Computed values

| Formula | Symmetry | Case | experiment | Theory | Remark | Result |
|---|---|---|---|---|---|---|
| SnZn$_2$GeN$_4$ | Pc | (110) facet | - | r2SCAN+rVV10 | may be polar | E$_{surf}$ 1.94 J/m2 |
| Ti$_4$HfC$_4$N | R$\bar{3}$m | - | - | r2SCAN meta-GGA | - | bulk elastic modulus 262 GPa |
| AlTc$_2$Ge$_3$ | Amm2 | - | - | r2SCAN meta-GGA | - | magnetic moment per atom 0.00 μB per atom |
| Y$_2$LiSbO$_6$ | P2$_1$/c | - | - | HSE06 hybrid DFT | - | computed bandgap energy 6.14 eV |
| orthorhombic Dy2NiSn6 | Cmmm, no. 65 | - | - | r2SCAN meta-GGA | - | average volume per atom 24.0 Å³/atom |
| Al$_4$In$_4$NiMgF$_{30}$ | P$\bar{1}$ | - | - | r2SCAN+rVV10 | - | density 4.33 g/cm3; energy above the lowest-energy combination of other phases 14 meV atom⁻¹; cohesion energy 4.67 eV atom⁻¹ |
| In$_2$Tl$_2$Na$_2$RbI$_7$ | I4/mmm | - | - | r2SCAN meta-GGA | - | shear modulus μ 5 GPa; modulus of elasticity 14 GPa |
| RbInO2 | I-42d | - | - | r2SCAN+rVV10 | - | magnetic moment per atom 0.00 μB per atom |
| CaBaSi$_2$N$_4$ | P2$_1$/c | - | - | HSE06 hybrid DFT | - | computed bandgap energy 4.53 eV |
| BaSiP$_2$ | C2/c | light: sun, lifetime: 1, gap: HSE06, bands: semilocal | - | HSE06, with r2SCAN's spin-orbit correction | - | computed bandgap of the PV cell absorber 1.43 eV |
| HgY$_7$La$_2$N$_9$ | P4/mmm | - | - | r2SCAN meta-GGA | - | bulk elastic modulus 79 GPa |
| BeCd$_2$Te$_3$ | Cmc2$_1$ | - | - | r2SCAN+rVV10 | - | shear modulus μ 20 GPa; modulus of elasticity 52 GPa |
| Ga$_3$InZrHf$_9$C$_6$Sb | P3m1 | - | - | r2SCAN meta-GGA | - | density 10.76 g/cm3; energy above the lowest-energy combination of other phases 75 meV atom⁻¹; cohesion energy 6.64 eV atom⁻¹ |
| InZn$_7$Mg$_6$Te$_7$Se$_7$ | R3 | carriers: electrons | - | HSE06 hybrid DFT | - | HSE06 electron effective mass along the lightest direction without SOC 0.42 m_0; HSE06 electron effective mass along the heaviest direction without SOC 0.43 m_0; assured electron DOS mass m$_{de}$ calculated with the HSE06 hybrid functional neglecting spin–orbit coupling 0.38 m_0; conduction-band complexity factor from non-SOC HSE06 0.80; assured N$_v$*K* for electrons (HSE06 w/o SOC) 0.80; smallest direct gap from the lowest conduction band to the next higher band near the conduction band minimum (HSE06, no spin-orbit coupling) 0.76 eV |
| Li4Cu(C6H4O3N)4(OH)·3H2O | P1 | - | - | DD-r2SCANH with spin-orbit coupling | - | computed bandgap energy 4.77 eV |
| BaSF | Cmce | - | BaSF (C2/m): band gap 2.7 eV (optical reflectance) | HSE06 hybrid DFT | - | computed minimum direct band gap 3.37 eV |
| Gd3Al4SiO11N | F222 | - | - | HSE06 hybrid DFT | - | computed minimum direct band gap 3.85 eV; computed E$_g$^SOC 3.85 eV |
| NiCu4Ge | P-3m1 | (11-20) surface, no spin | - | r2SCAN meta-GGA | - | E$_{surf}$ 1.43 J/m2 |
| Bi$_4$Li$_2$Te | R$\bar{3}$m | - | - | r2SCAN+D4 | - | formation energy per atom -0.41 eV atom⁻¹ |
| WZnBa$_2$O$_6$ | Fm$\bar{3}$m | (111) facet, another cut | - | r2SCAN meta-GGA | may be polar | E$_{surf}$ 1.53 J/m2 |
| Sn$_3$PtO$_8$ | Pmn2$_1$ | point defect V$_{\mathrm{O}}^{×}$, O-rich | - | r2SCAN+rVV10 | - | E$_f$ 3.19 eV |
| Ta$_{15}$C$_{13}$ | C2/m | (10$\bar{2}$) facet | - | r2SCAN meta-GGA | - | E$_{surf}$ 1.91 J/m2 |
| Ir$_3$Ba$_4$Si$_{20}$ | Pm$\bar{3}$n | - | - | r2SCAN meta-GGA | - | formation energy per atom -0.34 eV atom⁻¹ |
| Ag2CdGeS4 | Pc | (010) surface | - | r2SCAN+rVV10 | - | E$_{surf}$ 0.39 J/m2 |
| RbBa4CuTa2Nb4O20 | Pm | - | - | r2SCAN meta-GGA | - | density 5.90 g/cm3; cohesion energy 6.46 eV atom⁻¹ |
| Ga$_2$ZnMo | I4/mmm | - | - | r2SCAN meta-GGA | - | formation energy per atom -0.16 eV atom⁻¹ |
| CrPO$_4$ | Pnma | - | - | r2SCAN meta-GGA | - | density 3.87 g/cm3; energy above the lowest-energy combination of other phases 14 meV atom⁻¹; cohesion energy 5.45 eV atom⁻¹ |
| Ga$_4$CuNa$_3$Si$_8$O$_{24}$ | P2 | - | - | r2SCAN meta-GGA | - | formation energy per atom -2.60 eV atom⁻¹ |
| Li8Cd2As2Se3 | R-3m | neutral Se vacancy | - | r2SCAN+rVV10 | - | ΔM$_{tot}$ per vacancy 0.00 μB |
| RuDySi$_2$ | P2$_1$/m | - | - | r2SCAN meta-GGA | - | formation energy per atom -0.91 eV atom⁻¹ |
| CoZrSe | P4/nmm | no spin | - | r2SCAN+rVV10 | - | formation energy per atom -0.59 eV atom⁻¹ |
| BeZn$_3$Te$_4$ | R3m | - | - | r2SCAN+rVV10 | - | density 5.56 g/cm3; energy above the lowest-energy combination of other phases 20 meV atom⁻¹; cohesion energy 2.86 eV atom⁻¹ |